[r2SCAN+rVV10] Pr5Sb2Te2 in P4/nmm: ΔHf = -1.43 eV atom⁻¹
[HSE06] scheelite-type BaMoO4 in I41/a: calculated lowest direct bandgap = 5.59 eV, calculated Eg^SOC = 5.58 eV; vs observed: optical gap = 4.47 eV (scheelite, powder, ball-milled 30 min at 850 rpm, crystallite size 27 nm, UV-Vis absorption)
[HSE06] Sr2MgF6 in I4/mmm: calculated lowest direct bandgap = 8.99 eV
[r2SCANh] Mg6Nb5O17(PO4) in Cm: total magnetic moment per atom = 0.00 μ_B/atom
[r²SCAN] Mg4UON4 in I4/m: modulus of elasticity in shear = 100 GPa, tensile modulus = 248 GPa
[DD-r2SCANH with spin-orbit coupling] Sn2O(SO4) in P-421c: smallest vertical gap relative to the band gap Eg, both from DD-r2SCANH = 0.00 eV
[r²SCAN] Co3IrB4 in Pm: volume per atom = 8.3 Å^3/atom
[r²SCAN] ZnFe3N4 in P-43m: volume per atom = 10.9 Å^3/atom
[r2SCAN+rVV10] CsYTe4 in P4/nbm, (112) face: E_surf = 0.45 J m-2
[HSE06] SnGeO4 in P21/c: calculated lowest direct bandgap = 3.05 eV, calculated Eg^SOC = 3.05 eV
[r²SCAN] RaBa3SrO(O2)4 in P4/nmm: mass density = 6.04 g/cm^3, formation energy ΔEcp relative to the most competing phases = 20 meV/atom
[r²SCAN] Zr8C7Te2 in P-3m1, (0001) face: E_surf = 0.05 J m-2
[HSE06] NaSr3SnSe3 in I-43m: calculated band gap = 1.98 eV
[r²SCAN] MgSc6Hf(AsO4)8 in I-42m, (100) surface: E_surf = 0.98 J m-2
[r2SCAN+rVV10] Cd4Se3S in Pmn21, (010) face: EA (semi-local DFT) = 4.82 eV, ionization potential (semilocal DFT) = 6.07 eV
[r2SCAN+rVV10] Cd5O2(PO4)2 in P21/c: ΔHf = -1.86 eV atom⁻¹
[HSE06] Ca2O(O2) in P2/c: calculated lowest direct bandgap = 5.40 eV
[r2SCAN+rVV10] K2TlBiSe3 in P213: bulk modulus B = 17 GPa
[r²SCAN] MnFe4Al in Pmma, (001) face: work function Φ = 3.82 eV
[r²SCAN] BaPb7Zr7TcO24 in R3: ΔHf = -2.67 eV atom⁻¹
[r2SCAN+U] Mg24Zn4CrV3O32 in C2/m: total magnetic moment per atom = 0.00 μ_B/atom
[r²SCAN] Hf4Ir2Pd2Sn2SbAs in Pm, (101) surface: E_surf = 1.38 J m-2
[r²SCAN] CsSm2AgSe4 in Cmcm, elements: metals: minimum site-exchange energy of two unlike atoms = 2.03 eV
[r2SCAN+U] Li4ScCr3Si4O16 in P2, neutral Vac_O, O-rich: ΔEf = 6.06 eV
[r²SCAN] IrSi5P3 in P1: total magnetic moment per atom = 0.00 μ_B/atom
[r²SCAN] MnRhPdGa in P21/m: total magnetic moment per atom = 0.00 μ_B/atom
[r²SCAN] NaNpO4 in Cmmm: total magnetic moment per atom = 0.00 μ_B/atom
[HSE06] Na2HfGeO5 in P212121: calculated lowest direct bandgap = 5.04 eV
[HSE06] RbYS2 in R-3m: calculated lowest direct bandgap = 4.02 eV, calculated Eg^SOC = 3.26 eV; vs observed: RbYS2 (R-3m): band gap = 4.04 eV (doped, band edge in photoluminescence excitation)
[RPBE] Pd5AuSn2 in P4/mmm, (112) face (remark: on (112), next to Pd): RPBE energy barrier for dissociative chemisorption of H2(g) = 0.43 eV, ETS for H2 dissociation in RPBE = 0.43 eV, DFT-RPBE energy of side-by-side H2 dissociation products = -0.45 eV
[r2SCAN+rVV10] LiTl2In3F12 in P21/c: volume per atom = 15.2 Å^3/atom
[HSE06] calcite-type GaBO3 in R-3c: ΔHf = -2.23 eV atom⁻¹